Cd3BeS4 (P-43m) by GW (G0W0 from r2SCAN) → calculated energy gap 2.94 eV
InZn2Sb2 (I4/mmm), (110) plane strained biaxially by +2.4%, remaining dimensions unchanged by HSE12s → calculated energy gap 0.00 eV
HfTa2SiC4 (P3m1), same cell size and shape as Ta2TiSiC4 by HSE → calculated energy gap 0.00 eV
AlGa3Se3S (P3m1) by revM11 → calculated energy gap 6.27 eV
NiHfSi2 (Pmn21) by r²SCAN → calculated energy gap 0.00 eV
Ba6Au3Sb2As (C2/m), C2/m order by HISS → calculated energy gap 1.06 eV
CuMn4Hf5 (P4/mmm), +1.2% [110] uniaxial strain by HSE → calculated energy gap 0.00 eV
C5N4 (R3c), biaxial ε_∥ = +3%, (11-20) plane by r2SCAN+D3(BJ) → calculated energy gap 6.19 eV
B2 RuGa (Pm-3m), +1.5% biaxial strain in the (001) plane by HSEsol → calculated energy gap 0.00 eV
ordered In0.4Ga0.6N (Cm) by HSE → calculated energy gap 1.67 eV; vs observed: In0.4Ga0.6N (alloy, P63mc): band gap 2.05 eV (film, optical transmission)
AuRbC2 (P4/mmm) by CAM-B3LYP → calculated energy gap 5.85 eV
TlLaS2 (Imma) by DSH → calculated energy gap 0.67 eV